First-principles data

Ir8Te5S7 [P1] (+1.2% biaxial strain in the (001) plane) was studied in PET-MAD-S 1.6 (machine-learned potential), where its volume equals 19.2 Å³ per atom.
Within PBEsol, Ti5Ge2Si3 [P2/m, no. 10] is found to have a volume of 14.6 Å³ per atom.
Cd4Hf3SnO12 [P-1] (+3% uniaxial strain along [001], other dimensions held) was studied in r2SCAN, where its mean distance to the nearest neighbour equals 2.127 Å, its shortest distance from O to its first shell of neighbours equals 2.066 Å and its longest distance from O to its first shell of neighbours equals 2.422 Å.
CTe2 [Pnma, no. 62] was studied in DD-RSH-CAM, where its calculated band gap equals 1.66 eV.
BiAu2AgBa4 [R-3m, no. 166] was studied in PET-OMat-S (machine-learned potential), where its volume equals 36.2 Å³ per atom.
Zr3S [P6322] was studied in r2SCAN, where its energy of formation equals -0.87 eV per atom.
Si2H8N2 [P21/c] was studied in r²SCAN+D3(BJ), where its mean electron mass equals 0.64 electron masses.
Within LDA, stannite-type ZnCu2GeSe4 (P = 0.5 GPa) is found to have a calculated band gap of 0.00 eV. Experimentally, ZnCu2GeSe4 (I-4) at ambient pressure has a band gap of 1.38 eV (powder, diffuse reflectance).
Within r²SCAN+rVV10, Ni9Nb4Ti2 [Cm, no. 8] (remark: doubtful: it includes the strain energy of another functional's geometry) is found to have an energy of formation of -0.17 eV per atom.
Within MS-B86bl, Ag2Au5Mg [I4/mmm, no. 139] is found to have a density of states within about 0.2 eV of the Fermi level of 0.288 states/eV per atom.
Zn4HgMg3S8 [P3m1, no. 156] was studied in SevenNet-l3i5 (machine-learned potential), where its energy of formation equals -0.93 eV per atom.
AcLi2NaP2 [P-3m1, no. 164] (uniaxial strain ∥ [0001]: -1.6%) was studied in HSE06, where its onset of strong absorption (10 per μm) equals 2.228 eV, its reflectance at 589 nm equals 31.58 %, its refractive index at 589 nm equals 3.537, its extinction coefficient at 589 nm equals 0.309, its refractive index at 193 nm equals 2.078 and its extinction coefficient at 193 nm equals 2.301.